Computed values

TiTaSi4 in F222, [100] axis strained uniaxially by -0.8% by PBE -> longest distance from Ta to its first shell of neighbours 2.831 Å, mean transverse strain 0.126 %
Sr3Hf2NbO9 in P4/mmm by SCAN (remark: doubtful: it includes the strain energy of another functional's geometry) -> formation energy -3.53 eV per atom
PbSi5C3Ge3 in P3m1, under 4 GPa by rev-vdW-DF2 -> volume 15.1 Å³ per atom
ScCuCdAl in F-43m, using the ScAuCdAl cell parameters by PBEsol -> density of states within about 0.2 eV of the Fermi level 0.391 states/eV per atom, mean Fermi velocity 6.247 10⁵ m/s
NiAs-type MnSe, +1% isotropic strain within the (0001) plane by PET-OMat-S (machine-learned potential) -> volume 19.5 Å³ per atom; vs experimental value: unstrained MnSe (P63mc): volume 24.70 Å³/atom (diffraction)
BaSrHf2O6 in P4/mmm, [110] axis strained uniaxially by +2% by RPBE -> volume 15.0 Å³ per atom
NbSn2SSe5, atomically thin sheet, biaxial in-plane strain ε = -1% by PBE -> density of states within about 0.2 eV of the Fermi level 0.219 states/eV per atom, energy relative to the unstrained cell 1.988 meV/atom, mean in-plane stress, positive in tension -0.717 N/m
KLaTi2O6 in Amm2 by SevenNet-0+D3(BJ) (machine-learned potential) (remark: without LO-TO splitting) -> highest zone-center phonon 708 cm⁻¹